In experiments on NiGe (Pnma), the volume is 13.40 Å³/atom (diffraction). According to r²SCAN+rVV10, tetragonal nickel monogermanide [P4/nmm] has an atomic volume of 12.8 Å^3/atom.
At the PBEsol level, orthorhombic Cd2SnSe2S2 [Fmm2] shows a K_0 of 27 GPa.
According to MACE-MPA-0 (machine-learned potential), rhombohedral Pb4MgS5 [R-3m] has a formation energy per atom of -0.68 eV per atom.
According to optPBE-vdW, monoclinic Cd3HgZn2TeSe5 [Cm] has a Cd3HgZn2Te6–Cd3HgZn2Se6 mixing energy (Cm endmembers as reference) of 6.096 meV per atom.
According to GW (G0W0 from PBEsol), trigonal CaAs2O6 [P-31m] has a calculated band gap of 6.22 eV.
At the optB88-vdW level, monoclinic Ga4Al2AsP5 [Cm] (remark: doubtful: it includes the strain energy of another functional's geometry) shows a formation energy per atom of -0.50 eV per atom.
According to HSE06, tetragonal ordered Mg0.25Cd0.75 [I4/mmm] has a density of states N(E) averaged over approximately E_F ± 0.2 eV of 0.303 states/eV per atom.
At the SG4 level, Cd3Hg3Se2Te4 [C222] shows an atomic volume of 32.4 Å^3/atom.